Simulation summary

| formula | space group | system | lab value | method | volume [Å³ per atom] |
|---|---|---|---|---|---|
| fluorite-type CoSi2 | Fm-3m | at 2 GPa | CoSi2 (Fm-3m) at ambient pressure: volume 12.87 Å³/atom (diffraction) | rSCAN | 12 |
| SiO₂ | #92 | under 4 GPa pressure | SiO2 (P41212) at ambient pressure: volume 14.11 Å³/atom (10 K, diffraction) | rSCAN | 12 |